Computed values

rhombohedral BiInS6Sb2 (R3m) | r2SCAN+D3(BJ) | volume 24.2 Å³ per atom
Ca6SeTe3S2 (C2) | DD-r2SCANH | calculated band-gap energy 2.83 eV
trigonal Ag2CoInPd (P3m1) | r2SCAN+rVV10 | volume 17.9 Å³ per atom
L12 Pd3Ti, +1.5% biaxial strain in the (111) plane | r2SCAN+rVV10 (remark: doubtful: the average over energy may be far from the value at the Fermi level itself, and can even change the other way) | DOS near EF (about ±0.2 eV) 0.513 states/eV per atom
chalcopyrite CuInSe2 (I-42d), +2.4% biaxial strain in the (110) plane | r2SCAN0 | volume 25.1 Å³ per atom; vs lab value: unstrained CuInSe2 (I-42d): volume = 24.30 Å³/atom (293 K, diffraction)
Ga3InAsSb2P (Pm) | HSEsol (remark: doubtful: the cell isn't fully relaxed) | electron effective mass 0.06 mₑ
hexagonal PtRhRu4 (P-6m2) | DFT (PBEsol) | lowest q = 0 optical phonon frequency ν_opt (minus sign if imaginary) 72.19 cm-1 | phonon-induced electrical resistivity parallel to the basal plane at 300 K 10.15 micro-ohm cm | c-axis electron-phonon resistivity at 300 K 15.16 micro-ohm cm | electron-phonon coupling constant λ 0.492 | conduction-electron mean free path at 300 K 5.248 nm
Sc2HfCu (P4/mmm) | r2SCAN meta-GGA | DOS near EF (about ±0.2 eV) 1.021 states/eV per atom | average electron speed at the Fermi level 2.797 10⁵ m/s